DFT results

* Ga2Al3YN6 (P3m1, No. 156): DFT (PBEsol) V/N 9.6 Å³/atom
* MoWO6, isolated sheet, biaxially strained in plane by -3%: SevenNet-l3i5 (machine-learned potential) strain energy Es 27.63 meV atom⁻¹, average in-plane stress σ2D (+ tensile, − compressive) -8.219 N/m
* NbLa3O7 (Cmcm, No. 63), under biaxial strain of -3.6% in the (001) plane: r2SCAN meta-GGA lattice parameter along the a axis 10.78 Å, length of lattice vector b 7.284 Å, unit-cell edge length c 7.992 Å, theoretical density 6.579 g/cm³, mean nearest-neighbour distance 2.127 Å, shortest Nb–neighbor distance in the first coordination shell 1.964 Å [experiment: NbLa3O7 (Cmcm): a = 11.176, b = 7.639, c = 7.761 Å (polycrystal, X-ray diffraction, on the paper's own axes)]
* beta1-Ni3Si, under biaxial strain of +2.4% in the (111) plane: r2SCAN meta-GGA (remark: doubtful) near-Fermi-level density of states (DOS, window half-width ≈ 0.2 eV) 0.440 states/eV per atom
* Au4In7Sb (Amm2), at 2 GPa: DFT (PBEsol) lattice parameter along the a axis 4.603 Å, length of lattice vector b 9.225 Å, unit-cell edge length c 12.97 Å, theoretical density 10.33 g/cm³, mean nearest-neighbour distance 2.798 Å, shortest Sb–neighbor distance in the first coordination shell 2.825 Å
* Co9Ta2Ti (P4/mmm, No. 123): PET-OMat-S (machine-learned potential) compression modulus 217 GPa
* FeSrNSe2 (P4/mmm, No. 123): DFT (PBEsol) magnetic moment per atom 0.27 μB per atom
* GeSe (P63mc): SCAN (remark: doubtful: it includes the strain energy of another functional's geometry) total energy with respect to the Pnma structure 131.9 meV atom⁻¹